Calculated properties

Within SevenNet-l3i5 (machine-learned potential), Sn2CdZnO4 (P4/mmm) is found to have a bulk modulus B0 of 130 GPa.
mu-Nb7Co6 was studied in GGA-PBEsol, where its unit cell dimension a equals 4.915 angstrom, its c lattice constant equals 25.76 angstrom, its density equals 9.281 g/cc, its mean nearest-neighbor separation equals 2.515 angstrom, its shortest Nb–X distance (X in the first shell) equals 2.489 angstrom and its maximum distance from Nb to its first-shell neighbors equals 3.122 angstrom.
Within PET-OMat-S (machine-learned potential), Hf2WMo2C5 (R-3m) (remark: without LO-TO splitting) is found to have a highest-frequency Γ mode without LO–TO splitting of 669 1/cm.
Within PBE+D3(BJ), Zr2SeTe3 (P3m1) (at 6 GPa) is found to have a unit cell dimension a of 3.671 angstrom, a c lattice constant of 12.79 angstrom, a density of 7.164 g/cc, a mean nearest-neighbor separation of 2.784 angstrom and an average Zr-site bond length (6 nearest neighbors) of 2.804 angstrom.
Within r²SCAN, C15 Au2Pb (under biaxial strain of +2% in the (001) plane) is found to have a volume of 21.9 Å³ per atom. As measured, unstrained Au2Pb (Fd-3m) has a volume of 20.75 Å³/atom (diffraction).
Ta3Ru3Ge2Si (P-6) was studied in GGA-PBEsol, where its electronic density of states at the Fermi level N(EF) equals 0.714 states/eV per atom.
Within PBE0@PBE, alpha-LiGaO2 (R-3m) is found to have a calculated minimum direct band gap of 6.644 eV. Measurements on LiGaO2 (orthorhombic, Pna21) find a band gap of 5.6 eV.
PbSbCl (P3m1) was studied in GGA-PBEsol, where its volume equals 31.2 Å³ per atom.
Within GLLB-SC, a free-standing 2D crystal of WMoSe4 is found to have a calculated energy gap of 2.01 eV.
CuPt-type InGaAs2 (under biaxial strain of +1.5% in the (0001) plane) was studied in PBE+D3(BJ), where its E(ε) − E(0) equals 4.426 meV atom⁻¹ and its half-trace of the in-plane stress tensor (compression negative) equals 1.782 GPa.
Within GGA-PBE, β-GaAlO3 (C2/m) (-1.2% biaxial strain in the (010) plane) is found to have a unit cell dimension a of 12.02 angstrom, a cell length b of 3.010 angstrom, a c lattice constant of 5.716 angstrom, a density of 4.796 g/cc, a mean nearest-neighbor separation of 1.853 angstrom and a shortest Al–X distance (X in the first shell) of 1.856 angstrom.
Within HSE06, a free-standing 2D crystal of BiScSTe2 (+3% in-plane biaxial strain) (remark: doubtful) is found to have an E_vac − E_CBM of 5.17 eV.